First-principles data

Within r2SCAN, the 197Au Mössbauer spectrum of Ag₅Au (space group P6̄2m) is found to have an Au Mössbauer ΔE_Q of 0.09 mm/s, a main component V_zz of the EFG tensor at Au of 0.87 ×10²¹ V/m² and an asymmetry parameter η of the Au EFG tensor of 0.00.

W substituting for vanadium (W_V) in BaV₈O₂₁ (space group P1̄) (Wyckoff position 2i (0.46, 0.18, 0.08), at the chemical potential limit that most favours the defect) was studied in r2SCAN with HSE06 band edges (remark: further charges may be stable), where its defect formation energy at the valence band maximum (q = +1) equals -2.10 eV and its defect formation energy at the valence band maximum (q = 0) equals 0.21 eV.

GaZrSbO₆ (space group P4₂nm) was studied in r2SCAN, where its m*_pol (electron) equals 0.69 mₑ.

Sr₂Ag₃AuIn₄ (space group P4̄m2) was studied in r2SCAN, where its main component V_zz of the EFG tensor at Au equals 2.78 ×10²¹ V/m² and its asymmetry parameter η of the Au EFG tensor equals 0.00.

Fe13O15 (space group P-1) was studied in r2SCAN+U shifted to the HSE06 gap, where its absorption coefficient at 589 nm from direct transitions equals 11 per μm.

Within r2SCAN with spin–orbit coupling, CrFe₂Ni (space group I4/mmm) is found to have a MAE per unit volume of 0.66 MJ/m³, a MAE of 0.065 meV per magnetic atom, a magnetic anisotropy field H_K of 2.6 T, a κ (magnetic hardness) of 1.44 and a theoretical maximum energy product of 79 kJ/m³.

In the lab, ZnCo2O4 (Fd-3m) shows a band gap of 1.3 eV (film, x-ray photoemission and absorption with optical spectroscopy). Within G0W0@PBE, ZnCo₂O₄ (zinc cobaltite) (space group Fd3̄m) (geometry optimized at the r²SCAN+U level) is found to have a calculated band gap of 1.76 eV.

Within r2SCAN with spin–orbit coupling, MnPdPt2 (space group P4/mmm) is found to have a MAE per unit volume of 2.91 MJ/m³, a MAE of 1.1 meV per magnetic atom, a magnetic anisotropy field H_K of 7.9 T, a κ (magnetic hardness) of 2.05 and a theoretical maximum energy product of 172 kJ/m³.

Within r2SCAN+rVV10 shifted to the HSE06 gap, C12H9Br3N2Zn (space group P-1) is found to have an Abbe number of 6.2.

Holes in SmCuO2 (space group R-3m) was studied in HSE06, where its highest power factor normalised by the relaxation time at 300 K equals 31 ×10¹⁰ W/(m K² s), its highest power factor normalised by the relaxation time at 600 K equals 57 ×10¹⁰ W/(m K² s) and its highest power factor normalised by the relaxation time at 900 K equals 70 ×10¹⁰ W/(m K² s).

The 197Au Mössbauer spectrum of Fe₂PtAu (space group Pmmm) was studied in r2SCAN, where its Au Mössbauer ΔE_Q equals -0.91 mm/s, its main component V_zz of the EFG tensor at Au equals -8.26 ×10²¹ V/m² and its asymmetry parameter η of the Au EFG tensor equals 0.51.

Within r2SCAN, Zr₃Rh₂IrGa₃ (space group P6̄2m) is found to have a main component V_zz of the EFG tensor at Ir of 29.0 ×10²¹ V/m², an asymmetry parameter η of the Ir EFG tensor of 0.00, a magnitude of the Ir quadrupole coupling constant of 572 MHz and a max. NQR freq. (Ir) of 286 MHz.

Within r2SCAN+rVV10, Rb2UPuSe4 (space group P2/m) is found to have a mean Rb Bader volume of 28.6 Å3, a mean U Bader volume of 22.7 Å3, a mean Pu Bader volume of 22.4 Å3 and a mean Se Bader volume of 38.1 Å3.

Within r2SCAN, Mg2PdAu2 (space group C2/m) is found to have a main component V_zz of the EFG tensor at Au of -5.32 ×10²¹ V/m², an asymmetry parameter η of the Au EFG tensor of 0.05, a magnitude of the Au quadrupole coupling constant of 70.4 MHz and a max. NQR freq. (Au) of 35.2 MHz.

Holes in Ca₂VN₃ (space group C2/c) was studied in r2SCAN with spin–orbit coupling, where its highest power factor normalised by the relaxation time at 900 K equals 32 ×10¹⁰ W/(m K² s).

Mg8CuAu2 (space group C2/m) was studied in r2SCAN, where its main component V_zz of the EFG tensor at Au equals -8.06 ×10²¹ V/m² and its asymmetry parameter η of the Au EFG tensor equals 0.86.

SrAu3Zn2 (space group P6/mmm) was studied in r2SCAN, where its magnitude of the Au quadrupole coupling constant equals 179 MHz and its max. NQR freq. (Au) equals 96.6 MHz.

Experiment gives BiTeI (P3m1) an optical gap of 0.45 eV (295 K, indirect edge, includes participating phonon energy, absorption edge). BiTeI (bismuth telluride iodide) (space group P3m1) (at the r2SCAN+rVV10 geometry) was studied in G0W0 and the Wannier-Mott model, for the lowest exciton, which may be dark or indirect (remark: with the binding by the Wannier–Mott model), where its calculated optical band gap energy equals 1.79 eV.

Within r2SCAN with HSE06 band edges, interstitial Ba (Baᵢ) in BaHI₃O₉ (space group P2₁/c) (μ_i fixed by the host's decomposition phases) (remark: further charges may be stable) is found to have a defect formation energy at the valence band maximum (q = +2) of -0.58 eV.

Within r2SCAN with spin–orbit coupling, holes in C₁₂H₂₁N₂NaS (space group P1̄) (remark: The holes are so heavy that they may hop rather than move in bands, which the calculation assumes) is found to have a highest power factor normalised by the relaxation time at 300 K of 2.7 ×10¹⁰ W/(m K² s) and a highest power factor normalised by the relaxation time at 600 K of 2.0 ×10¹⁰ W/(m K² s).

HfMnIn₅ (space group P4/mmm) was studied in r2SCAN with spin–orbit coupling, where its manganese orbital moment m_orb for S ∥ c equals 0.012 μ_B and its orbital moment μ_L of Mn for spins parallel to the a axis equals 0.040 μ_B.

Within r2SCAN, V₆NS₂ (space group C2/m) is found to have a paramagnetic Curie temperature θ_p of -253 K.

Within r2SCAN+rVV10, RbK₆O₂ (space group P1̄) is found to have a minimum potassium–oxygen bond distance d_min of 2.55 Å and a minimum rubidium–potassium bond distance d_min of 4.76 Å.

Within r2SCAN, the 197Au Mössbauer spectrum of Sc₂AuSi₃ (space group Fmmm) is found to have an Au Mössbauer ΔE_Q of 0.68 mm/s, a main component V_zz of the EFG tensor at Au of 6.38 ×10²¹ V/m² and an asymmetry parameter η of the Au EFG tensor of 0.23.